Q: What does rigid-ion Morse (force field) give for MgZnTi2O6 in R3?
A: The volume is 10.5 Å³/atom.

Q: What does rSCAN give for Ni4Sn3Si in Pm (remark: doubtful: it includes the strain energy of another functional's geometry)?
A: The energy of formation is -0.20 eV/atom.

Q: What does PBE+D3(BJ) give for InGa3Te4 in P3m1 (+4.5% (0001) biaxial strain, out-of-plane dimension fixed)?
A: The energy relative to the unstrained cell is 28.38 meV/atom and the mean in-plane stress, positive in tension is 3.006 GPa.

Task: estimate the GGA-PBE result for MnSe2 in Fd-3m.
Answer: volume 21.6 Å³/atom
In experiments on MnSe2 (Pa-3), the volume is 22.02 Å³/atom (diffraction).

Task: estimate the GGA-PBE result for cubic Laves phase TaCr2.
Answer: density of states within about 0.2 eV of the Fermi level 0.972 states/eV per atom

Q: What does GGA-PBE give for Al2NP in P3m1 (+2% (11-20) biaxial strain, out-of-plane dimension fixed)?
A: The calculated band gap is 0.00 eV.

Q: What does GGA-PBEsol give for HfZrO4 in Pc (-0.5% biaxial strain in the (001) plane)?
A: The hole mass (harmonic mean over directions) is 1.868 m_e, the energy relative to the unstrained cell is 0.839 meV/atom and the mean in-plane stress, positive in tension is -2.090 GPa.

Task: estimate the GLLB-SC result for Ga3AlO6 in R3 (+1.5% uniaxial strain along [0001], other dimensions held).
Answer: calculated band gap 5.53 eV
In experiments on Al0.5Ga1.5O3 (alloy, monoclinic beta, C2/m), the band gap is 5.15 eV (film, XPS energy loss onset).

Q: What does PET-MAD-S 1.6 (machine-learned potential) give for SiGe7 in Pmm2?
A: The volume is 22.5 Å³/atom.

Task: estimate the GGA-PBEsol result for Ru2SnSi in P-6m2.
Answer: density of states within about 0.4 eV of the Fermi level 1.116 states/eV per atom

Q: What does r²SCAN give for AlPO4 in I-4 (biaxially strained by +2% in the (001) plane)?
A: The lowest optical phonon at the zone centre (negative if imaginary) is 113.0 cm⁻¹, the mean electronic relative permittivity is 2.061, the long-wavelength refractive index (mean over directions) is 1.436 and the birefringence (extraordinary less ordinary index) is -0.002.
Experimentally, unstrained AlPO4 (P3221) has an electronic permittivity of 2.32 (in the basal plane, optical value quoted from Weber's handbook). Experimentally, unstrained AlPO4 (berlinite, P3121) has a refractive index of 1.524 (mean of ordinary and extraordinary indices, wavelength not clearly stated).

Task: estimate the GGA-PBEsol result for CrTiZrN3 in Imm2.
Answer: density of states within about 0.2 eV of the Fermi level 0.363 states/eV per atom, spin polarisation near the Fermi level -17.00 % and largest spin moment on one atom 2.391 μB

Task: estimate the RPBE result for Ba2ZrTiO6 in Amm2.
Answer: calculated band gap 2.16 eV
Measurements on Ba2ZrTiO6 (alloy, Pm-3m) find a band gap of 3.3 eV (diffuse reflectance).

Q: What does PET-OMAD-S (machine-learned potential) give for ZrTa3Si4C8 in I-4m2?
A: The energy of formation is 0.10 eV/atom.

Q: What does GGA-PBEsol give for Sn6S5Se in Amm2 (under an applied pressure of 0.5 GPa)?
A: The calculated band gap is 0.00 eV.

Task: estimate the AM05 result for Hf2S in P6_3/mmc (biaxially strained by -1.6% in the (0001) plane).
Answer: density of states within about 0.2 eV of the Fermi level 0.459 states/eV per atom

Q: What does SevenNet-0 (machine-learned potential) give for TiNb3Ru4 in P4/mmm?
A: The energy of formation is -0.36 eV/atom.

Q: What does SevenNet-l3i5 (machine-learned potential) give for rock-salt TaC?
A: The bulk modulus is 326 GPa.
In experiments on TaC (Fm-3m), the bulk modulus is 330 GPa (298 K, isothermal).

Task: estimate the PET-OMAD-S+D3(BJ) (machine-learned potential) result for WMo3S8 in P-6m2 (+0.75% uniaxial strain along [11-20]).
Answer: volume 16.4 Å³/atom

Q: What does r²SCAN give for Na2FeO4 in Cmcm (ferromagnetic order)?
A: The largest spin moment on one atom is 1.276 μB.

Task: estimate the r²SCAN result for ZrGeO4 in P4/mmm.
Answer: volume 10.1 Å³/atom
In experiments on ZrGeO4 (I41/a), the volume is 10.41 Å³/atom (diffraction).

Task: estimate the GGA-PBE result for B2 CoAl in Pm-3m (+1.5% strain applied along the [111] axis).
Answer: volume 11.8 Å³/atom

Task: estimate the optB86b-vdW result for PdAgNiIn in P3m1.
Answer: calculated band gap 0.00 eV

Q: What does GGA-PBEsol give for HfTiO4 in Pmmm (shear strain of +2.25% between the [001] and [100] directions)?
A: The energy relative to the unstrained cell is 1.841 meV/atom and the shear stress is 2.295 GPa.